DFT results

ordered Mg$_{0.75}$Zn$_{0.25}$O (space group Pmn2$_1$) | HSE06 | computed min. direct gap: 4.52 eV
TiCaF$_6$ (space group Fm$\bar{3}$m) | HSE06 | computed min. direct gap: 7.08 eV
Sn$_3$BaO$_4$ (space group P$\bar{6}$2c) | r2SCANh | computed min. direct gap: 2.71 eV | bandgap calculated with spin–orbit coupling (SOC): 2.70 eV | theoretical density: 5.96 g cm⁻³ | E$_{hull}$ (compound itself excluded from the hull): 49 meV per atom
AgLuTe$_2$ (space group P3m1) | HSE06 | computed min. direct gap: 2.46 eV
TaTiCaNaO$_6$ (space group Pc) | r2SCANh | computed min. direct gap: 3.88 eV | bandgap calculated with spin–orbit coupling (SOC): 3.81 eV | theoretical density: 5.68 g cm⁻³ | E$_{hull}$ (compound itself excluded from the hull): 12 meV per atom
BiBaBS$_4$ (space group P$\bar{1}$) | HSE06 | computed min. direct gap: 2.89 eV | bandgap calculated with spin–orbit coupling (SOC): 2.44 eV [experiment: BiBaBS4 (C2/m): band gap = 2.34 eV (experimental value quoted from Geng et al.)]
Mg3In2Se6 (space group R-3m) | HSE06 | computed min. direct gap: 1.57 eV
CdZn2S3 (space group Imm2) | HSE06 | computed min. direct gap: 2.73 eV | theoretical density: 4.34 g cm⁻³ | E$_{hull}$ (compound itself excluded from the hull): 11 meV per atom